Computed values

crystal	space group	system	theory	result	measured
vanadium germanide (VGe2)	I4/mmm	-	rMS-RPBEl	density of states N(E) averaged over approximately E_F ± 0.2 eV 0.424 states/eV per atom; average electron speed at the Fermi level 4.970 10⁵ m/s	-
barium silver arsenide (BaAg2As2)	I4/mmm	-	r2SCAN+SOC	density of states N(E) averaged over approximately E_F ± 0.2 eV 0.335 states/eV per atom	-
RhAg5	P4/mmm	-	r2SCAN+SOC	density of states N(E) averaged over approximately E_F ± 0.2 eV 0.544 states/eV per atom; highest spin magnetic moment among all atomic sites 0.814 μ_B; largest magnitude of the atomic orbital moment μ_L 0.112 μ_B	-
niobium copper carbide (Nb2CuC)	R-3m	-	optB88-vdW	density of states N(E) averaged over approximately E_F ± 0.2 eV 0.631 states/eV per atom; average electron speed at the Fermi level 3.655 10⁵ m/s	-
MAX-phase V2GaC	-	(0001) biaxial strain, ε = +3%	hybrid DFT (HSE06)	density of states N(E) averaged over approximately E_F ± 0.2 eV 0.455 states/eV per atom; energy relative to the unstrained structure 21.96 meV atom⁻¹; mean in-plane stress σ_∥ (positive = tensile) 7.808 GPa	-
Pt-Cu-Al compound Pt3CuAl2	P3m1	(0001) biaxial strain, ε_∥ = +3.6%, ε_⊥ = 0	DFT-PBEsol	density of states N(E) averaged over approximately E_F ± 0.2 eV 0.517 states/eV per atom; energy relative to the unstrained structure 40.31 meV atom⁻¹; mean in-plane stress σ_∥ (positive = tensile) 11.14 GPa	-
Ti3VAl2C2	P3m1	-	hybrid DFT (HSE06)	density of states N(E) averaged over approximately E_F ± 0.2 eV 0.246 states/eV per atom; isotropic shear modulus μ (Hill approximation) 132.1 GPa; modulus of elasticity (Hill average) 313.5 GPa; single-crystal elastic constant C11 353.6 GPa; single-crystal elastic constant C12 76.09 GPa; single-crystal elastic constant C13 81.53 GPa	-
Ti-Ni-Ag-Al compound TiNiAgAl	F-43m	under 8 GPa pressure	DFT (r2SCAN)	density of states N(E) averaged over approximately E_F ± 0.2 eV 0.496 states/eV per atom; average electron speed at the Fermi level 3.497 10⁵ m/s	-
Ir-Ni-Cu-Al compound IrNiCuAl	F-43m	-	hybrid DFT (HSE06)	density of states N(E) averaged over approximately E_F ± 0.2 eV 0.313 states/eV per atom; average electron speed at the Fermi level 6.439 10⁵ m/s	-
Hf-Ti-Zn compound HfTi3Zn2	P4mm	keeping the HfTi3Cu2 lattice	DFT (LDA)	density of states N(E) averaged over approximately E_F ± 0.2 eV 1.014 states/eV per atom	-
Heusler TiCo2Al	Fm-3m	+2% uniaxial strain along [110]	DFT-PBEsol	density of states N(E) averaged over approximately E_F ± 0.2 eV 0.497 states/eV per atom; average electron speed at the Fermi level 2.905 10⁵ m/s; spin polarization P close to the Fermi level 57.49 %; highest spin magnetic moment among all atomic sites 0.577 μ_B; energy relative to the unstrained structure 4.018 meV atom⁻¹; σ_uniaxial (tensile > 0) 5.435 GPa	unstrained TiCo2Al (Fm-3m): ordered moment = 0.35 μB (for Co)
Ru-Sn compound RuSn2	I4/mcm	(100) biaxial strain, ε = +1.6%	r2SCAN-L	density of states N(E) averaged over approximately E_F ± 0.2 eV 0.615 states/eV per atom	-
BaCuSn	P4/nmm	-	hybrid DFT (HSE06)	density of states N(E) averaged over approximately E_F ± 0.2 eV 0.532 states/eV per atom; isotropic shear modulus μ (Hill approximation) 20.27 GPa; modulus of elasticity (Hill average) 50.41 GPa; single-crystal elastic constant C11 80.15 GPa; single-crystal elastic constant C12 16.12 GPa; single-crystal elastic constant C13 17.87 GPa	-
tungsten aluminum sulfide (WAlS4)	Cmmm	under +1.8% shear between [100] and [001]	optB88-vdW	density of states N(E) averaged over approximately E_F ± 0.2 eV 0.598 states/eV per atom; energy relative to the unstrained structure 1.200 meV atom⁻¹; σ_shear 1.101 GPa	-
Pt3GeSi2	C222	on the lattice of Pt3PdSi2	hybrid DFT (HSE06)	density of states N(E) averaged over approximately E_F ± 0.2 eV 0.294 states/eV per atom	-
Ag-In compound AgIn2	P6_3/mmc	-	hybrid DFT (HSE06)	density of states N(E) averaged over approximately E_F ± 0.2 eV 0.246 states/eV per atom	-
epsilon-TiO	-	(0001) biaxial strain, ε = +1.5%	HSE12	density of states N(E) averaged over approximately E_F ± 0.2 eV 0.057 states/eV per atom; energy relative to the unstrained structure 6.664 meV atom⁻¹; mean in-plane stress σ_∥ (positive = tensile) 7.278 GPa	-
Ta-Nb-Mo compound TaNb3Mo4	Pmmm	-	hybrid DFT (HSE06)	density of states N(E) averaged over approximately E_F ± 0.2 eV 0.535 states/eV per atom	-
W-Nb-Mo compound W4Nb3Mo	Cm	(001) biaxial strain, ε = -0.75%	r2SCAN+D3(BJ)	density of states N(E) averaged over approximately E_F ± 0.2 eV 0.454 states/eV per atom; energy relative to the unstrained structure 2.270 meV atom⁻¹; mean in-plane stress σ_∥ (positive = tensile) -2.881 GPa	-
ScNbP2	R3m	-	optPBE-vdW	density of states N(E) averaged over approximately E_F ± 0.2 eV 0.090 states/eV per atom	-
Zn-Au-Al compound ZnAu2Al	P6_3/mmc	keeping the MgAu2Al lattice	SOGGA	density of states N(E) averaged over approximately E_F ± 0.2 eV 0.204 states/eV per atom	-
Nb3Si5As	C2	on the lattice of Nb3Ge5As	r2SCAN+SOC	density of states N(E) averaged over approximately E_F ± 0.2 eV 0.294 states/eV per atom	-
TiNiCuAl	P-6m2	-	DFT-PBEsol	density of states N(E) averaged over approximately E_F ± 0.2 eV 0.640 states/eV per atom; isotropic shear modulus μ (Hill approximation) 74.66 GPa; modulus of elasticity (Hill average) 193.3 GPa; single-crystal elastic constant C11 277.4 GPa; single-crystal elastic constant C12 106.1 GPa; single-crystal elastic constant C13 87.35 GPa	-
titanium nickel silicide (TiNiSi4)	R-3m	+1.5% strain applied along the [11-20] axis	WC	density of states N(E) averaged over approximately E_F ± 0.2 eV 0.360 states/eV per atom	-
W-Ir-Ni compound WIr2Ni	P4/mmm	-	r2SCAN+rVV10	density of states N(E) averaged over approximately E_F ± 0.2 eV 0.923 states/eV per atom; average electron speed at the Fermi level 3.010 10⁵ m/s	-
Ti5Cu3	P4/mmm	-	HISS	density of states N(E) averaged over approximately E_F ± 0.2 eV 0.465 states/eV per atom	-
tantalum aluminum germanide (Ta4AlGe)	I422	-	r2SCAN+SOC	density of states N(E) averaged over approximately E_F ± 0.2 eV 0.566 states/eV per atom	-
Au-Cu compound Au7Cu	Fm-3m	-	LDA (VWN)	density of states N(E) averaged over approximately E_F ± 0.2 eV 0.319 states/eV per atom	-
Pt-Cu-Al compound PtCuAl2	I-4m2	-	hybrid DFT (HSE06)	density of states N(E) averaged over approximately E_F ± 0.2 eV 0.155 states/eV per atom; average electron speed at the Fermi level 11.46 10⁵ m/s	-
AuBiTe2	R-3m	-	GAM	density of states N(E) averaged over approximately E_F ± 0.2 eV 0.357 states/eV per atom; average electron speed at the Fermi level 5.822 10⁵ m/s; single-crystal elastic constant C11 46.45 GPa; single-crystal elastic constant C12 38.72 GPa; single-crystal elastic constant C13 27.01 GPa; single-crystal elastic constant C33 54.55 GPa	-
lutetium scandium nitride (LuSc2N)	R-3m	-	rev-vdW-DF2	density of states N(E) averaged over approximately E_F ± 0.2 eV 1.153 states/eV per atom; average electron speed at the Fermi level 1.684 10⁵ m/s	-
Nb-Pt compound NbPt3	P4/mmm	-	DFT (r2SCAN)	density of states N(E) averaged over approximately E_F ± 0.2 eV 0.730 states/eV per atom; average electron speed at the Fermi level 6.063 10⁵ m/s; isotropic shear modulus μ (Hill approximation) 90.36 GPa; modulus of elasticity (Hill average) 241.9 GPa; single-crystal elastic constant C11 416.7 GPa; single-crystal elastic constant C12 133.3 GPa	-